Al<sub>3</sub>AsP<sub>2</sub> (Pmn2<sub>1</sub>, No. 31) / DFT-r2SCAN / cell volume per atom 21 Å3/atom
Li<sub>2</sub>O (P4<sub>2</sub>/mnm, No. 136) / ωB97X / cell volume per atom 10 Å3/atom [expt.: Li2O (Fm-3m): volume = 8.23 Å³/atom (diffraction)]
GeS<sub>4</sub>Sb<sub>2</sub> (R-3m, No. 166) / optB86b-vdW (remark: doubtful: it includes the strain energy of another functional's geometry) / formation energy from the elements -0.4 eV per atom
ordered Ta<sub>0.5</sub>Nb<sub>0.5</sub>W<sub>0.5</sub>Mo<sub>0.5</sub> (P4mm, No. 99) / DFT-HSE06 / elastic modulus C<sub>13</sub> 178.3 GPa / elastic modulus C<sub>33</sub> 391.8 GPa / elastic modulus C<sub>44</sub> 44.57 GPa / Poisson's ratio (Voigt–Reuss–Hill average) 0.380 / polycrystalline longitudinal elastic wave velocity v<sub>l</sub> 4.931 km s⁻¹ / polycrystalline transverse sound velocity 2.170 km s⁻¹
BrHIY (P6<sub>3</sub>mc, No. 186) / DFT (LDA) / hole effective mass (harmonic mean over directions) 0.916 mₑ / VRH shear modulus G 20.97 GPa / modulus of elasticity (Hill average) 52.17 GPa / elastic modulus C<sub>11</sub> 107.0 GPa / elastic modulus C<sub>12</sub> 24.37 GPa
AlCu (P6/mmm, No. 191) / WC / mean density of states in a window of roughly ±0.2 eV centred on E<sub>F</sub> 0.287 states/eV per atom
Si<sub>2</sub>V (P6<sub>2</sub>22, No. 180), at the lattice parameters of HfSi<sub>2</sub> / rVV10 / mean density of states in a window of roughly ±0.2 eV centred on E<sub>F</sub> 0.705 states/eV per atom
Co<sub>4</sub>Fe<sub>3</sub>Ge (P4/mmm, No. 123) / DFT-PBEsol / mean density of states in a window of roughly ±0.2 eV centred on E<sub>F</sub> 0.773 states/eV per atom / spin polarization P close to the Fermi level -52.60 % / VRH shear modulus G 88.19 GPa / modulus of elasticity (Hill average) 232.2 GPa / elastic modulus C<sub>11</sub> 363.8 GPa / elastic modulus C<sub>12</sub> 81.85 GPa
CsKPdCl4 (Pmmm), -3% biaxial strain in the (001) plane / B3PW91 / calculated bandgap energy 3.5 eV
B<sub>2</sub>BaO<sub>6</sub>Pb (R-3, No. 148), (10-10) plane strained biaxially by +1% / DFT-r2SCAN / calculated direct gap E<sub>g</sub>,dir 2.943 eV
Ru<sub>3</sub>Zn (P-6m2, No. 187) / PET-OMat-S (machine-learned potential) / softest optical mode frequency at q = 0 (negative if unstable) 87.52 cm^-1
ordered Ga<sub>0.5</sub>Al<sub>0.5</sub>N (R-3m, No. 166), +1.6% [11-20] uniaxial strain / HSE03 / calculated bandgap energy 3.2 eV
cubic BN, uniaxially strained by -1.5% along [111], zero transverse strain / DFT (LDA) / calculated bandgap energy 4.3 eV [expt.: unstrained BN (zincblende, F-43m): band gap = 6.4 eV (300 K, indirect)]
Nb<sub>2</sub>Sb<sub>3</sub>Ta (Imm2, No. 44) / rev-vdW-DF2 (remark: doubtful: it includes the strain energy of another functional's geometry) / formation energy from the elements -0.1 eV per atom
AgIn<sub>3</sub>Sb<sub>2</sub>Te<sub>2</sub> (P-4m2, No. 115), (001) plane strained biaxially by +3% / GAM (remark: without LO-TO splitting) / highest-frequency Γ mode without LO–TO splitting 153 cm^-1
Cr<sub>4</sub>Ga (I4/m, No. 87) / MACE-MPA-0 (machine-learned potential) / compression modulus 167 GPa
Al<sub>5</sub>C<sub>3</sub>N (P6<sub>3</sub>mc, No. 186), (0001) plane strained biaxially by -1% / DFT-r2SCAN / softest optical mode frequency at q = 0 (negative if unstable) 84.34 cm^-1 / average high-frequency dielectric constant 6.423 / orientationally averaged refractive index in the long-wavelength limit 2.534
Al<sub>2</sub>Co<sub>3</sub>Tl (P4/mmm, No. 123) / DFT-PBEsol / mean density of states in a window of roughly ±0.2 eV centred on E<sub>F</sub> 0.509 states/eV per atom / VRH shear modulus G 84.77 GPa / modulus of elasticity (Hill average) 217.8 GPa / elastic modulus C<sub>11</sub> 286.6 GPa / elastic modulus C<sub>12</sub> 106.0 GPa / elastic modulus C<sub>13</sub> 122.7 GPa
AlHfTi<sub>6</sub> (P-6m2, No. 187) / PET-MAD-S 1.6 (machine-learned potential) / cell volume per atom 18 Å3/atom
Mo<sub>3</sub>Nb<sub>2</sub>Ti (P4/mmm, No. 123) / DFT-HSE06 / calculated bandgap energy 0.0 eV
Ba<sub>2</sub>Ga<sub>2</sub>O<sub>5</sub> (C2/m, No. 12) / DFT-HSE06 / calculated direct gap E<sub>g</sub>,dir 4.527 eV
Al<sub>3</sub>La<sub>4</sub>Ni (Pmm2, No. 25), at the lattice parameters of La<sub>4</sub>NiGa<sub>3</sub> / AM05 / mean density of states in a window of roughly ±0.2 eV centred on E<sub>F</sub> 1.066 states/eV per atom
InLiS<sub>2</sub> (P-4m2, No. 115) / TM / hole effective mass (harmonic mean over directions) 0.599 mₑ
Cd2HgZnTe4 (Pmm2) / N12 / polycrystalline transverse sound velocity 1.616 km s⁻¹ / Debye temperature derived from elastic moduli 167.8 K